Computed values

AuSnBi (P3m1); hybrid DFT (HSE06); calculated bandgap energy: 0.00 eV
rosiaite-type SrSb2O6; HSE03; calculated bandgap energy: 4.50 eV; vs expt.: band gap 5.0 eV (powder, optical)
GaAl2As2Bi (Cm); ωB97X; calculated bandgap energy: 4.93 eV
potassium thallium fluoride (K3TlF4) (Pm-3m); DFT (PBEsol); calculated bandgap energy: 3.45 eV
InNi2Ga (P4/mmm); PBEsol+DMFT; calculated bandgap energy: 0.00 eV
SnBr2I2 (C2/c), at 4.5 GPa; HSE06+D3(BJ); calculated bandgap energy: 2.41 eV
scandium gallium tungsten oxide (ScGaWO6) (P-31c); hybrid DFT (HSE06); calculated bandgap energy: 3.72 eV
Li3Sc3Ag3Al2Ga (Imm2), +1% biaxial strain in the (001) plane, other dimensions held; AM05; calculated bandgap energy: 0.00 eV
zirconium molybdenum nitride (ZrMoN) (P4/nmm); DFT (PBEsol); calculated bandgap energy: 0.00 eV
Ti5Pt (Cmmm); hybrid DFT (HSE06); calculated bandgap energy: 0.00 eV
Pt-Zn-Au compound PtZn2Au (P4/mmm); hybrid DFT (HSE06); calculated bandgap energy: 0.00 eV
Ta2V3Mn (R-3m); HISS; calculated bandgap energy: 0.00 eV
Al6 As4 In1 Sb3 (C2/m), under 2 GPa; DFT (LDA); calculated bandgap energy: 0.00 eV
lithium barium antimonide (Li4BaSb2) (R-3m); hybrid DFT (HSE06); calculated bandgap energy: 1.01 eV
bismuth niobium oxide (BiNbO4) (C2), in the unit cell of BiVO4; hybrid DFT (HSE06); calculated bandgap energy: 4.84 eV; vs expt.: unstrained BiNbO4 (phase not stated): band gap 2.6 eV
ZrTiTa2Mo6 (Amm2), -0.5% biaxial strain in the (001) plane; hybrid DFT (HSE06); calculated bandgap energy: 0.00 eV
Ge1 Hg2 P4 Sn1 (I-4); vdW-DF3-opt1; calculated bandgap energy: 0.00 eV
rutile-type RuO2, under +3.6% shear between [110] and [001]; hybrid DFT (HSE06); calculated bandgap energy: 0.00 eV; vs expt.: unstrained RuO2 (P42/mnm): band gap 0 eV (a metal, no gap)
La-Sr-Pd-Ag compound LaSrPdAg (Amm2); DFT (PBEsol); calculated bandgap energy: 0.00 eV
calcium strontium sulfide (CaSr3S4) (P4/mmm); hybrid DFT (HSE06); calculated bandgap energy: 3.40 eV
La-Au-Al compound LaAuAl (Imm2), in the unit cell of LaZnAl; hybrid DFT (HSE06); calculated bandgap energy: 0.00 eV
C1 F1 O3 Rb1 Sr1 (P-6m2), -1% biaxial strain parallel to (10-10); hybrid DFT (HSE06); calculated bandgap energy: 6.01 eV
Lu2In3Ga3N8 (P3m1), on the lattice of Sc2In3Ga3N8; hybrid DFT (HSE06); calculated bandgap energy: 1.79 eV
Pb5 S3 Se2 (R-3m); DFT (r2SCAN); calculated bandgap energy: 0.66 eV